DFT results

When KSbSTe (Pmm2) is calculated with rVV10, the volume per atom is 31.7 Å³ per atom.
When CaSi2 (P4132) is calculated with MACE-MPA-0 (machine-learned potential), the formation energy from the elements is -0.33 eV/atom. Measurements on CaSi2 (R-3m) find a formation enthalpy of -151 kJ/mol.
We ran DFT-PBE on Na6AsPSe8 (P-4) (under biaxial strain of -1.5% in the (001) plane) and found that its E_strain is 1.545 meV/atom and its avg. in-plane stress (+ = tension) is -0.548 GPa.
When InGaPBi (Pmm2) is calculated with PET-OMat-S (machine-learned potential), the lowest zone-centre optic mode frequency (negative when imaginary) is 44.98 cm⁻¹.
We ran RPBE on Zr3SiO8 (Immm) (remark: doubtful: it includes the strain energy of another functional's geometry) and found that its formation energy from the elements is -2.87 eV/atom.
When zinc-blende gallium antimonide is calculated with r²SCAN+D3(BJ), the isotropic Poisson ratio (VRH) is 0.252, the calculated Vickers hardness (empirical relation) is 4.881 GPa, the longitudinal wave velocity of the polycrystalline aggregate is 4.176 km/s, the aggregate shear-wave velocity VS is 2.403 km/s and the Debye temperature from elastic constants is 260.4 K. When it is measured, the Poisson's ratio is 0.3 (sphalerite), the Knoop hardness is 4.41 GPa, the longitudinal speed of sound is 4.3 km/s, the transverse speed of sound is 2.52 km/s and the Debye temperature is 269 K.
When MnFe2CoPd8 (Pmm2) is calculated with DFT-PBE, the volume per atom is 14.5 Å³ per atom.
We ran AM05 on Li3AlH6 (R-3) (+1% uniaxial strain along [0001]) and found that its directionally averaged hole effective mass (harmonic mean) is 0.968 m0.
We ran DFT-HSE06 on a two-dimensional crystal of TiSeTe (remark: doubtful) and found that its ionization potential is 5.74 eV.
When AuVO2 (R-3m) (nonmagnetic calculation) is calculated with DFT (LDA) (remark: doubtful: it includes the strain energy of another functional's geometry), the relative energy vs. FM start is 13.99 meV per V atom.
When Cs6TiVO7 (Pc) is calculated with PBE+U, the a is 7.309 angstrom, the lattice constant b is 10.07 angstrom, the unit cell dimension c is 12.44 angstrom and the lattice parameter β (conventional cell) is 124.8 deg.
We ran PW91 on Fe4ZnB4Si (Cmmm) (antiferromagnetic order between adjacent (001) planes) (remark: doubtful: it includes the strain energy of another functional's geometry) and found that its energy relative to the ferromagnetically initialized state is 39.84 meV per Fe atom.
We ran DFT-HSE06 on lead(II) selenide (PbSe) (Cmcm) (remark: doubtful) and found that its theoretical Eg (direct) is 1.313 eV. Experiment gives PbSe (rocksalt, Fm-3m) a smallest direct gap of 0.29 eV (300 K, direct).
We ran PET-MAD-S 1.6 (machine-learned potential) on Ca2AsI (R-3m) and found that its volume per atom is 31.1 Å³ per atom. In experiments on Ca2AsI (R-3m), the volume is 31.10 Å³/atom (diffraction).
We ran mBJ on ScAlGa2O6 (Cm) and found that its average electron effective mass is 0.48 m0.
We ran PET-OMat-S (machine-learned potential) on TaTi3Si4 (Pmmm) (-1.5% uniaxial strain along [100]) and found that its volume per atom is 15.0 Å³ per atom.
We ran optB88-vdW on Nb2W3 (I4/mmm) and found that its volume per atom is 16.8 Å³ per atom.
We ran DFT-PBEsol on HfZrNi2Si4 (Pm) (under biaxial strain of -0.75% in the (001) plane) and found that its a is 5.110 angstrom, its lattice constant b is 3.815 angstrom, its unit cell dimension c is 5.673 angstrom, its density ρ is 7.499 g/cm^3, its mean distance to the closest neighbouring atom is 2.433 angstrom and its shortest Si–X distance (X in the first shell) is 2.341 angstrom.
We ran DFT-PBE on Mo2SeTe3 (P3m1) (remark: doubtful: it includes the strain energy of another functional's geometry) and found that its formation energy from the elements is -0.29 eV/atom.
We ran DFT-PBEsol on CoSb6S2 (P-62m) and found that its density of states at the Fermi energy is 0.752 states/eV per atom.
When ZrSi2N4 (Pm) (+2% uniaxial strain along [100]) is calculated with DFT-r2SCAN, the E_strain is 2.036 meV/atom and the uniaxial stress (+ tensile, − compressive) is 2.736 GPa.
When CdZn3S2Te2 (P-4m2) (under biaxial strain of +1.6% in the (001) plane) is calculated with HSE06@PBE, the theoretical Eg (direct) is 1.627 eV.
When klockmannite copper monoselenide (+1.5% biaxial (0001) strain at constant perpendicular cell length) is calculated with DFT-r2SCAN, the mean distance to the closest neighbouring atom is 2.390 angstrom, the shortest Se–X distance (X in the first shell) is 2.336 angstrom and the longest center-to-vertex distance in the Se coordination polyhedron is 2.483 angstrom.
We ran DFT-r2SCAN on high quartz (silicon dioxide) (uniaxially strained by +2% along [0001]) and found that its a is 5.020 angstrom, its unit cell dimension c is 5.655 angstrom, its density ρ is 2.425 g/cm^3, its mean distance to the closest neighbouring atom is 1.611 angstrom, its shortest O–X distance (X in the first shell) is 1.611 angstrom and its longest center-to-vertex distance in the O coordination polyhedron is 1.611 angstrom. In the lab, unstrained SiO2 (high quartz (hexagonal), P6222) shows a = 5.01, c = 5.47 Å (high-temperature form). In the lab, unstrained SiO2 (β-quartz, P6222) shows a density of 2.53 g/cm³ (high-temperature form).